Calculated properties

Task: estimate the HSE06 with spin-orbit coupling result for orthorhombic BiO$_2$ (Pna2$_1$).
Answer: bandgap calculated using HSE06 with SOC 2.22 eV, valence-band-edge spin splitting calculated with HSE06 0.000 meV, HSE06 k-linear spin-splitting coefficient at the VBM 0.03 eV Å, HSE06 Rashba fraction of the VBM spin texture 0.00 %, CBM spin splitting (HSE06) 0.000 meV and valence-band-edge valley splitting calculated with HSE06 0.000 meV
Experiment gives BiO2 (C2/c) a band gap of 2.0 eV (powder).

Task: estimate the HSE06 with spin-orbit coupling result for Ru2TiSi (Fm-3m).
Answer: bandgap calculated using HSE06 with SOC 0.69 eV, split-off energy Δ$_0$ at the valence-band maximum in HSE06 0.078 eV, valence-band-edge spin splitting calculated with HSE06 0.000 meV, HSE06 k-linear spin-splitting coefficient at the VBM 0.00 eV Å, HSE06 Rashba fraction of the VBM spin texture 0.00 % and CBM spin splitting (HSE06) 0.000 meV
Experimentally, it has a band gap of 0.24 eV (polycrystal).

Q: What does HSE06 with spin-orbit coupling give for monoclinic ZnInGa$_2$As$_3$Te (Pc)?
A: The bandgap calculated using HSE06 with SOC is 1.02 eV, the valence-band-edge spin splitting calculated with HSE06 is 0.000 meV, the HSE06 k-linear spin-splitting coefficient at the VBM is 0.27 eV Å, the HSE06 Rashba fraction of the VBM spin texture is 55 %, the uniaxial share of the spin texture around the valence band maximum, calculated with HSE06 is 100 % and the overall weight of one spin axis in the VB-edge spin texture with the HSE06 hybrid functional is 95 %.

Q: What does HSE06 with spin-orbit coupling give for chalcopyrite Ga$_{0.5}$Al$_{0.5}$As?
A: The bandgap calculated using HSE06 with SOC is 1.91 eV, the split-off energy Δ$_0$ at the valence-band maximum in HSE06 is 0.344 eV, the valence-band-edge spin splitting calculated with HSE06 is 0.000 meV, the HSE06 k-linear spin-splitting coefficient at the VBM is 0.00 eV Å, the HSE06 Rashba fraction of the VBM spin texture is 0.00 % and the CBM spin splitting (HSE06) is 0.000 meV.